When a substitutional S impurity at the Br site (S_Br) in a sheet of RhBr₃ (rhodium(III) bromide) (1 of 24 replaced) is calculated with r2SCAN (remark: doubtful), the E_vac − E_VBM is 6.42 eV. We ran HSE06@PBE on a 2D form of orthorhombic ordered GeS₀.₅Se₀.₅ [#26] (2-layer) (remark: doubtful) and found that its E_vac − E_VBM is 4.99 eV. As measured, GeS0.5Se0.5 (alloy, Pnma) has an ionisation energy of 5.6 eV (XPS). We ran r2SCAN on tetragonal ordered Ga₀.₂Al₀.₈P₀.₄As₀.₆(100) surface [#119] (5.9-Å-thick slab) and found that its E_vac − E_VBM is 5.66 eV. When monoclinic ordered Hg₀.₂₅Zn₀.₇₅Te(010) surface [#8] (8.7-Å-thick slab) is calculated with BEEF-vdW, the E_vac − E_VBM is 5.39 eV. When the (010) surface of monoclinic KAsF₆ (potassium hexafluoroarsenate) [#12] (7.7-Å-thick slab) is calculated with PBEsol, the E_vac − E_VBM is 9.75 eV. When a 2D form of monoclinic ordered WS₁.₅Te₀.₅ [#12] (2-layer) is calculated with LDA, the E_vac − E_VBM is 4.42 eV. We ran r2SCAN on the (001) surface of cubic PbS₂ (lead(IV) sulfide) [#205] (10.3-Å-thick slab) and found that its E_vac − E_VBM is 4.33 eV. We ran r²SCAN+D4 on monoclinic BiGaIn₂S₆(010) surface [#11] (7.6-Å-thick slab) and found that its E_vac − E_VBM is 6.56 eV. When trigonal CaCl₆SbTl(112̄0) surface [#149] (14.0-Å-thick slab) is calculated with r2SCAN, the E_vac − E_VBM is 6.82 eV. We ran optB86b-vdW on the (010) surface of GaAl2P2Sb [Cm] (10.0 Å film) and found that its E_vac − E_VBM is 5.41 eV. When tetragonal BiBrCa₄Te₂(100) surface [#139] (12.5-Å-thick slab) is calculated with HSE06, the E_vac − E_VBM is 4.45 eV. We ran LDA on the (010) surface of orthorhombic MgTe (magnesium telluride) [#59] (7.0-Å-thick slab) and found that its E_vac − E_VBM is 5.76 eV. When a slab cut parallel to the (100) plane of Ba₂S₃Sr (thickness ≈ 11 Å, indexed as {110} in the underlying cubic cell, Ca substituted for the outermost Ba) is calculated with r2SCAN, the E_vac − E_VBM is 4.48 eV. When a (110) film of PbSbO2I (about 11 Å thick (on the ordered crystal's own axes), with Br for the outermost I) is calculated with LDA, the E_vac − E_VBM is 6.09 eV. When a substitutional Zn impurity at the Cr site (Zn_Cr) in a sheet of CrPS₃Te (1 of 6 replaced) is calculated with LDA, the E_vac − E_VBM is 5.60 eV. We ran HSE06 on orthorhombic AsPSr₂Zn(110) surface [#36] (4.1-Å-thick slab) and found that its E_vac − E_VBM is 3.51 eV. When orthorhombic BiCaLi(100) surface [#62] (7.7-Å-thick slab) is calculated with HSE12s, the E_vac − E_VBM is 3.85 eV. When tetragonal Al₂GaN₃(100) surface [#119] (9.4-Å-thick slab) is calculated with r²SCAN+D3(BJ), the E_vac − E_VBM is 5.86 eV. When a 2D form of CuC₄N₂H₄Cl₂ is calculated with r2SCAN, the E_vac − E_VBM is 5.90 eV. We ran rev-vdW-DF2 on a 2D form of monoclinic SSeSn [#10] (2-layer) and found that its E_vac − E_VBM is 6.28 eV. We ran r2SCAN on trigonal IKO₆Pt(112̄0) surface [#149] (10.4-Å-thick slab) and found that its E_vac − E_VBM is 6.56 eV. We ran r2SCAN on tetragonal ordered MgSe₀.₅Te₀.₅(110) surface [#123] (14.3-Å-thick slab) and found that its E_vac − E_VBM is 5.38 eV. We ran SCAN+rVV10 on a 2D form of monoclinic BiHO₆Se₂ [#9] (1 layer thick) (remark: doubtful) and found that its E_vac − E_VBM is 6.48 eV. When orthorhombic BiLaO₃(100) surface [#62] (12.9-Å-thick slab) is calculated with BEEF-vdW, the E_vac − E_VBM is 5.61 eV. We ran r2SCAN on monoclinic As₅LaY₄(100) surface [#12] (11.9-Å-thick slab) and found that its E_vac − E_VBM is 4.03 eV. We ran r²SCAN+D3(BJ)-ATM+SOC on orthorhombic AsBiSe(110) surface [#62] (3.5-Å-thick slab) and found that its E_vac − E_VBM is 5.14 eV. We ran HSEsol on the (0001) surface of rhombohedral Mg₃V₂O₈ (magnesium orthovanadate) [#166] (9.1-Å-thick slab) and found that its E_vac − E_VBM is 8.07 eV. We ran N12-SX on a 2D form of trigonal ordered Ga₀.₅Al₀.₅Se₀.₅S₀.₅ [#156] (4-layer) (remark: doubtful) and found that its E_vac − E_VBM is 4.20 eV. We ran MGGAC on a 2D form of triclinic GaS₂ [#2] (1 layer thick) and found that its E_vac − E_VBM is 5.56 eV. We ran HSEsol on tetragonal CaCl₂I₂Rb₂(100) surface [#139] (10.6-Å-thick slab) and found that its E_vac − E_VBM is 6.28 eV. When a 2D form of trigonal PbSeTeZn [#156] (1 layer thick) is calculated with r²SCAN+rVV10 (remark: doubtful), the E_vac − E_VBM is 5.88 eV. We ran mTASK on rhombohedral AuH₂Li(112̄0) surface [#166] (14.1-Å-thick slab) and found that its E_vac − E_VBM is 4.77 eV.